Computed values

| compound | space group | case | method | remark | result | lab value |
|---|---|---|---|---|---|---|
| O$_7$RuTeTi | C2 | - | r2SCAN+rVV10 | - | density 5.98 g/cm³; energy above competing phases 18 meV/atom; cohesive energy 5.18 eV/atom | - |
| HfNi$_2$O$_4$ | P4$_1$ | - | r2SCAN+U | - | volume 11 Å³ per atom | - |
| Al$_4$MnTi$_2$Zn | P4/mmm | - | GGA-PBEsol | - | energy of formation -0.3 eV per atom | - |
| KMgSb | P4/nmm | - | G0W0 with spin-orbit coupling | - | calculated band gap 2.3 eV | - |
| P2O2Te | C2/c | - | r2SCAN+rVV10 | - | calculated band gap 0.8 eV | - |
| O$_2$V | C2/c | - | a test of r2SCAN+U's magnetic order (no splitting calculated) | not an altermagnet | mean altermagnetic splitting in HSE06 0.000 eV | - |
| DyNiO$_4$Pt | P$\bar{1}$ | - | r2SCAN+U | - | volume 11 Å³ per atom | - |
| CuInLa$_2$(110) slab | Fm$\bar{3}$m | - | GGA-PBEsol | - | surface energy 0.8 J/m² | - |
| MoSe$_4$ | P1 | - | r2SCAN+rVV10 | - | density 5.34 g/cm³; energy above competing phases 30 meV/atom; cohesive energy 3.78 eV/atom | - |
| PtTiSF6 | P21 | - | r2SCAN+U+rVV10 | - | volume 14 Å³ per atom | - |
| Al$_4$CoY(112) slab | Cmcm | no spin | r²SCAN | - | surface energy 1.5 J/m² | - |
| Ge$_4$La$_3$Rh$_2$ | C2/m | - | r²SCAN | - | energy of formation -0.9 eV per atom | - |
| BPd$_3$ | Pnma | - | r²SCAN | - | volume 13 Å³ per atom | volume = 12.49 Å³/atom (diffraction) |
| Cr$_6$Ge$_4$Sn$_2$Y | P6/mmm | - | GGA-PBEsol | - | shear modulus 103 GPa; Young's modulus 257 GPa | - |
| C$_3$Cr$_6$GaLiMg | P2/m | - | r²SCAN | - | volume 12 Å³ per atom | - |
| CaHf$_2$N$_4$Zn | C2/m | - | r²SCAN | - | volume 13 Å³ per atom | - |
| As$_2$BeMn$_6$Nb$_6$Si$_3$ | P3 | double counting: fixed, bands: r2scan, kelvin: 600 | r2SCAN+DMFT at 600 K with a fixed double counting | - | magnetic ions' share of the states at the poorer edge of the gap by DMFT, taken as 0 if there is no gap or a wide band sets it 0.00 % | - |
| Ba$_4$O$_{12}$Ta$_3$Ti | P4/mmm | - | r2SCAN, from the elastic constants | - | longitudinal sound speed of a polycrystal 6.21 km/s; shear sound speed of a polycrystal 3.59 km/s; Debye temperature from the elastic constants 496 K | - |
| CaO$_3$Zn$_2$ | R3m | - | r²SCAN | - | volume 13 Å³ per atom | - |
| N$_5$P$_3$(100) slab | Pnnm | - | r²SCAN | - | surface energy 1.2 J/m² | - |
| Hg$_7$MgTe$_8$ | F$\bar{4}$3m | pair: Hg Mg | a learned potential | - | cost of the cheapest exchange of two atoms by a learned potential, in cells that it relaxed and DFT didn't -0.03 eV; height of the lowest other order in the smallest cells, or in any if it lies clearly below the crystal, by a learned potential, in cells that it relaxed and DFT didn't -3 meV per atom | - |
| GaInSe$_3$ | Cc | - | r2SCAN+rVV10 | - | energy of formation -0.7 eV per atom | - |
| GeO$_7$Y$_3$ | C222$_1$ | - | r²SCAN | - | volume 13 Å³ per atom | - |
| Al2O3 | Pna21 | - | the RPA on formation and cohesion (on r2SCAN's orbitals) | - | cohesive energy by the RPA 6.15 eV per atom; formation energy by the RPA -3.38 eV per atom | formation enthalpy = -397 kcal/mol, or -3.44 eV/atom (κ, 298 K); Al2O3 (phase not stated): cohesive energy = 6.39 eV per atom |